TiZrHf2O8 (P-42m), -1.5% biaxial strain parallel to (001)
functional: DFT (PBEsol)
theoretical energy gap: 3.44 eV

21R-SiC (R3m)
functional: GFN1-xTB (tight binding)
theoretical energy gap: 2.18 eV
experiment: band gap = 2.86 eV (21R, 4.2 K, indirect, exciton gap (exciton binding energy not added))

AlGa2N3 (P3m1), -1.5% biaxial (0001) strain at constant perpendicular cell length
functional: HSE06@PBE
theoretical energy gap: 3.86 eV
experiment: AlGa2N3 (alloy, P63mc): band gap = 4.09 eV (film, photoluminescence peak)

InS (C2/m), under 1.5 GPa pressure
functional: DFT-LDA
remark: doubtful: a label or description may not fit the structure that was computed
theoretical energy gap: 0.00 eV
experiment: InS (orthorhombic, Pnnm) at ambient pressure: band gap = 1.9 eV

NiFe3B4 (Imm2), -1.2% biaxial strain parallel to (010)
functional: DFT (PBEsol)
theoretical energy gap: 0.00 eV

h-BN, uniaxially strained by -2.4% along [1-100]
functional: rVV10
theoretical energy gap: 3.60 eV
experiment: unstrained BN (hexagonal, P63/mmc): band gap = 6.4 eV (approximate)

Si2C3 (I-4m2), shear strain of +3.6% between the [110] and [001] directions
functional: r2SCAN+D3(BJ)
theoretical energy gap: 1.45 eV

B4As3Sb (Cm), -3% biaxial (001) strain at constant perpendicular cell length
functional: HSE06@PBE
theoretical energy gap: 1.16 eV

AlScYN3 (Imm2)
functional: DFT (PBE)
theoretical energy gap: 0.56 eV

SrAg4SbBi (R3m)
functional: WC
theoretical energy gap: 0.00 eV

CrKS2 (R-3m)
functional: DFT-LDA
theoretical energy gap: 0.92 eV

Al2PAs (P-4m2), on the lattice of Ga2PAs
functional: r2SCAN+D3(BJ)
theoretical energy gap: 1.57 eV

Pd6FeMn (P4/mmm)
functional: revPBE
theoretical energy gap: 0.00 eV

NiSi2 (Fm-3m), +1.5% biaxial (001) strain at constant perpendicular cell length
functional: DFT-LDA
theoretical energy gap: 0.00 eV

Zr3CN (R-3), uniaxially strained by -1.6% along [0001]
functional: r2SCAN meta-GGA
theoretical energy gap: 0.00 eV

Cu2S (Pn-3m), +3% biaxial (001) strain at constant perpendicular cell length
functional: DFT-LDA
theoretical energy gap: 1.37 eV
experiment: unstrained Cu2S (phase not stated): band gap = 1.21 eV

Ru2Ta4C3N3 (P-62m)
functional: DFT (PBEsol)
theoretical energy gap: 0.00 eV

rock-salt BiLa
functional: r2SCAN+rVV10
theoretical energy gap: 0.00 eV
experiment: band gap = 0 eV (NaCl type, a metal, no gap)

MgSnGe2N4 (Cm)
functional: DFT (PBEsol)
theoretical energy gap: 0.83 eV

WNbS3Te (P3m1), +1.6% biaxial strain in the (0001) plane
functional: r2SCAN meta-GGA
theoretical energy gap: 0.00 eV

CdBrI, freestanding sheet, biaxial in-plane strain ε = +1.6%
functional: PBE0@PBE
theoretical energy gap: 4.34 eV

AlB4N4P (Cm)
functional: HSE06@PBE
theoretical energy gap: 1.36 eV

Ga3B3N5As (P3m1), under 0.5 GPa pressure
functional: DFT-LDA
theoretical energy gap: 0.00 eV

cubic SrF2 (Fm-3m)
functional: GW (G0W0@PBE)
theoretical energy gap: 10.05 eV

Sc2LaBO6 (R32), lattice parameters set to LaIn2BO6 values
functional: DFT (PBE)
theoretical energy gap: 3.37 eV

CuBiSe2 (P3m1)
functional: DFT (PBE)
theoretical energy gap: 0.00 eV

InCl3, freestanding sheet, lattice parameters set to InBr3 values
functional: DFT (PBEsol)
theoretical energy gap: 3.56 eV

ScIn2GaO6 (R3)
functional: GW (G0W0@PBE)
theoretical energy gap: 4.05 eV

Mg2ZnCl6 (C2/m), on the lattice of Mg2CdCl6
functional: HSE06@PBE
theoretical energy gap: 5.69 eV

SrH2 (Pnma), lattice parameters set to CaH2 values
functional: DFT (PBE)
theoretical energy gap: 2.88 eV

Cd3SrF8 (Pm-3m), under 6 GPa pressure
functional: LDA (VWN)
theoretical energy gap: 3.46 eV

Mo3TaS5Te3 (Pm)
functional: optB88-vdW
theoretical energy gap: 0.00 eV